DFT results

* HfN5Sc5 [No. 12]: r²SCAN shortest distance from Hf to its first shell of neighbours 2.240 Å, longest distance from Hf to its first shell of neighbours 2.250 Å
* CdClI [No. 11], +3.6% uniaxial strain along [001], other dimensions held: r2SCAN+D3(BJ) energy relative to the unstrained cell 4.877 meV/atom, uniaxial stress, positive in tension 1.556 GPa
* GeSnC [I-4m2]: r²SCAN volume 18.7 Å³ per atom
* CaIrGeSn [Cmc21], at 2 GPa: HISS calculated band gap 0.00 eV
* Ca2SnO4 [Fddd]: HSE (remark: doubtful: it includes the strain energy of another functional's geometry) formation energy -2.42 eV per atom
* Al2In3P5 [No. 12], -1.2% biaxial strain in the (001) plane: LDA calculated band gap 0.00 eV [experiment: Al2In3P5 (alloy, P63mc): band gap 2.23 eV (nanostructure, 300 K, photoluminescence)]
* Fe3Mn2Ni3Pt2 [No. 123]: HSE (remark: not the ground state) density of states within about 0.2 eV of the Fermi level 0.330 states/eV per atom, spin polarisation near the Fermi level -29.45 %, largest spin moment on one atom 4.050 μB
* full-Heusler AlCo2Fe, +0.8% biaxial strain in the (110) plane: PET-OMat-S (machine-learned potential) volume 11.6 Å³ per atom